Calculated properties

M-YTaO4 (space group C2/c) by HSE06 → calculated largest energy gap near the Fermi level 5.703 eV, calculated energy of the lowest unoccupied state relative to the highest occupied state 5.703 eV [observed: optical gap 5.0 eV (single crystal, absorption edge from Tauc plots of polarized transmittance)]
orthorhombic Ag3PS4 (space group Pmn21, no. 31), Mo substituting for P, substituted fraction x = 1/4 by mTASK → calculated largest energy gap near the Fermi level 0.604 eV, calculated energy of the lowest unoccupied state relative to the highest occupied state 0.209 eV [observed: undoped Ag3PS4 (Pmn21): band gap 2.43 eV (powder, diffuse reflectance)]
RbAgAu2Se2 (space group C2/m) by vdW-DF (remark: doubtful: it relaxed to a cell whose proportions differ from the given one's by over 8%) → m_e* 0.32 m_e
hexagonal BaSrAg8Zn2 (space group P-6m2, no. 187) by optPBE-vdW → atomic volume 22.5 Å³/atom
cubic Sr2ZrGeO6 (space group Fm-3m, no. 225), In substituting for Ge, substituted fraction x = 1/4 by HSE06 (remark: doubtful: the cell's symmetry or starting geometry may have kept it from a lower structure) → calculated largest energy gap near the Fermi level 5.415 eV, calculated energy of the lowest unoccupied state relative to the highest occupied state 0.000 eV, total spin magnetic moment of the cell 1 μB, maximum local spin moment 0.112 μB
Mo4Rh8CoNi3 (space group Cm) by HSE06 (remark: doubtful: it includes the strain energy of another functional's geometry) → MoRh2Co–MoRh2Ni mixing energy (Amm2 endmembers as reference) -23.74 meV/atom
Ta4Nb (space group I4/m), (001) surface, 8.2 Å film by HSE06 (remark: doubtful: it includes the strain energy of another functional's geometry) → γ_surf 2.57 J m⁻²
hexagonal IrRhZn4Si2 (space group P-6m2, no. 187), (11-20) surface plane, d_slab = 4.0 Å by PBEsol → γ_surf 1.68 J m⁻²